Simulation summary

rhombohedral WNb2Ta2C5 (R-3m, #166) by PET-MAD-S 1.6 (machine-learned potential) → lowest q = 0 optical phonon frequency ν_opt (minus sign if imaginary) 64.36 cm^-1
cubic Al7Pt3 (Im-3m, #229), constrained to the Pt3Ga7 lattice by LDA (remark: doubtful) → average DOS within approximately ±0.4 eV of the Fermi level 0.259 states/eV per atom
SiS2-type beryllium chloride by r2SCAN+D3(BJ) → volume 21.9 A^3/atom [lab value: volume 22.58 Å³/atom (diffraction)]
rhombohedral Co2Te3 (R-3, #148) by MACE-MPA-0 (machine-learned potential) → G_H 36.62 GPa, VRH-averaged elastic modulus E 93.81 GPa, elastic stiffness constant C11 137.5 GPa, elastic stiffness constant C12 57.83 GPa, elastic stiffness constant C13 43.26 GPa, elastic stiffness constant C33 94.41 GPa
tetragonal Pb2ScAsO6 (P4/mmm, #123) by MACE-MPA-0 (machine-learned potential) → G_H 65.65 GPa, VRH-averaged elastic modulus E 169.7 GPa, elastic stiffness constant C11 227.5 GPa, elastic stiffness constant C12 101.2 GPa, elastic stiffness constant C13 81.49 GPa, elastic stiffness constant C33 243.2 GPa
rhombohedral B6N5P (R3, #146), -2.4% (0001) biaxial strain by GGA-PBEsol → theoretical smallest valence-to-conduction band gap at the same k-point 3.407 eV
monoclinic ScSbS3 (C2/m, #12) by LDA → volume 20.2 A^3/atom
monoclinic Ni3PdGe4 (Pm, #6), ε_[001] = -2.25%, uniaxial by GGA-PBEsol → longest Pd bond length in the first coordination shell 2.834 angstrom, average transverse strain 0.765 %
orthorhombic AgCoZr2 (Amm2, #38), -1% (010) biaxial strain by GGA-PBE → volume 18.5 A^3/atom
hexagonal MoWSe4 (P-6m2, #187), under biaxial strain of +3% in the (0001) plane, other dimensions fixed by GFN1-xTB (tight binding) → E(ε) − E(0) 18.69 meV/atom, average in-plane normal stress (+ tensile, − compressive) 4.863 GPa
rhombohedral Co8NbTi3 (R3m, #160) by GGA-PBEsol → volume 11.9 A^3/atom
beta-cobalt, ferromagnetic order by GGA-PBE → average DOS within approximately ±0.4 eV of the Fermi level 1.116 states/eV per atom, spin polarization P close to the Fermi level -62.17 %, maximum local spin moment 1.680 μB [lab value: Co (cubic close-packed (fcc), nanocrystalline, Fm-3m): ordered moment 1.8 μB (film, 21.6 nm, for Co, 300 K, SQUID magnetometry)]
orthorhombic CoFeB2 (Pmn21, #31) by MS2 (remark: doubtful: it includes the strain energy of another functional's geometry) → enthalpy of formation -0.28 eV per atom
monoclinic SiGe (C2/c, #15) by GGA-PBE (remark: doubtful) → electron band mass 0.27 m_e
PbSbAsO6 (P312), +1% biaxial strain in the (0001) plane by HSE06@PBE → theoretical smallest valence-to-conduction band gap at the same k-point 3.406 eV
orthorhombic WNbCN (Pmma, #51), -3% (001) biaxial strain by GGA-PBE → average DOS within approximately ±0.2 eV of the Fermi level 0.223 states/eV per atom, E(ε) − E(0) 43.69 meV/atom, average in-plane normal stress (+ tensile, − compressive) -23.15 GPa
hexagonal scandium oxysulfide (P63/mmc, #194), ε_[1-100] = +1%, uniaxial by GGA-PBEsol (remark: without LO-TO splitting) → highest-frequency Γ mode without LO–TO splitting 607 cm^-1
orthorhombic Nb6SiC2N3 (Amm2, #38), uniaxial strain ∥ [001]: +1.6%, transverse dimensions constant by r²SCAN → average DOS within approximately ±0.4 eV of the Fermi level 0.489 states/eV per atom, E(ε) − E(0) 2.924 meV/atom, stress along the uniaxial loading direction (positive for tension) 4.865 GPa
chalcopyrite beryllium silicon nitride, ε_[001] = -1.6%, uniaxial by GGA-PBE → electron band mass 0.36 m_e
RuCu (P4/mmm) by GGA-PBE → volume 13.1 A^3/atom
orthorhombic AlB2N2P (Imm2, #44), under biaxial strain of -3.6% in the (001) plane, other dimensions fixed by SevenNet-l3i5 (machine-learned potential) → E(ε) − E(0) 26.87 meV/atom, average in-plane normal stress (+ tensile, − compressive) -9.463 GPa
orthorhombic B3PAs2 (Imm2, #44), +1.6% (100) biaxial strain by r²SCAN → volume 13.4 A^3/atom
rhombohedral ScSbSTe2 (R3m, #160) by PBE+D3(BJ) → lowest q = 0 optical phonon frequency ν_opt (minus sign if imaginary) 60.52 cm^-1
half-Heusler BiCoZr by mBJ (remark: doubtful) → direction-averaged hole mass m_h (harmonic mean) 1.303 m_e
cubic barium sulphide (Fm-3m, #225), constrained to the PbS lattice by MACE-MPA-0 (machine-learned potential) → G_H 31.62 GPa, VRH-averaged elastic modulus E 84.55 GPa, elastic stiffness constant C11 209.2 GPa, elastic stiffness constant C12 25.02 GPa, elastic stiffness constant C44 12.40 GPa, Poisson's ratio (Hill) 0.337
trigonal magnesium germanium nitride (P3m1, #156), at p = 2 GPa by HSE06@PBE → theoretical VBM–CBM gap 1.56 eV [lab value: MgGeN2 (Pna21): band gap 4.28 eV (film, optical transmittance)]
orthorhombic B8N6PAs (Pmm2, #25) by PBE+D3(BJ) → cell parameter a 2.695 angstrom, b-axis length 13.20 angstrom, cell length c 4.779 angstrom, ρ_calc 2.700 g/cm^3, mean distance to the closest neighbouring atom 1.523 angstrom, min. N–1NN distance 1.359 angstrom
MoN (P63/mmc), +0.8% uniaxial strain along [0001] by GGA-PBEsol → E(ε) − E(0) 1.298 meV/atom, stress along the uniaxial loading direction (positive for tension) 5.452 GPa
orthorhombic AlIn6As4Sb3 (Imm2, #44), -1% (001) biaxial strain by LDA → volume 29.1 A^3/atom
monoclinic SbGa3N4 (Pm, #6) by GGA-PBE → ρ_calc 6.089 g/cm^3, mean distance to the closest neighbouring atom 1.986 angstrom, cell parameter a 5.578 angstrom, b-axis length 3.240 angstrom, cell length c 5.862 angstrom, ∠(a, c) of the conventional cell 94.97 deg
monoclinic PtZrS4 (P2/m, #10), -0.75% (100) biaxial strain by r²SCAN → electron band mass 0.44 m_e
trigonal Cd2HgS2Se (P3m1, #156), under +1.5% shear between [0001] and [11-20] by GGA-PBEsol → mean distance to the closest neighbouring atom 2.552 angstrom, min. S–1NN distance 2.534 angstrom, longest S bond length in the first coordination shell 2.547 angstrom